Computed values

[DFT-PBEsol] tetragonal Co4 Nb1 V3 in I4/mmm: volume = 12 Å^3/atom
[OFR2] tetragonal Mg2 Ti1 Zr1 in P4mm: volume = 21 Å^3/atom
[rev-vdW-DF2] TeSe2 in C2, at 8 GPa: volume = 23 Å^3/atom
[AM05] cubic Hf1 Re1 in Pm-3m: volume = 17 Å^3/atom
[PET-OMAD-S (machine-learned potential)] scheelite-type ZrGeO₄, biaxial ε_∥ = -1.6%, (100) plane: volume = 10 Å^3/atom; vs measured: unstrained ZrGeO4 (I41/a): volume = 10.41 Å³/atom (diffraction)
[vdW-DF2] orthorhombic Si1 Ta1 in Pnma, uniaxial strain ε = +1% along [001]: volume = 16 Å^3/atom
[DFT-PBEsol] hexagonal Ga3 Mg3 Pt2 Zn1 in P-62m: volume = 16 Å^3/atom
[PET-OMat-S (machine-learned potential)] CsNaAsH in P3m1: volume = 30 Å^3/atom
[DFT-HSE06] La3Ti3Al2C2 in Fmmm: volume = 21 Å^3/atom
[MACE-MPA-0 (machine-learned potential)] orthorhombic Ca2 Cs1 O5 Ta1 in Immm: volume = 15 Å^3/atom
[DFT-r2SCAN] cubic Al1 Li1 Rh2 in Fm-3m: volume = 13 Å^3/atom
[HISS] rhombohedral C1 Si9 in R3m: volume = 18 Å^3/atom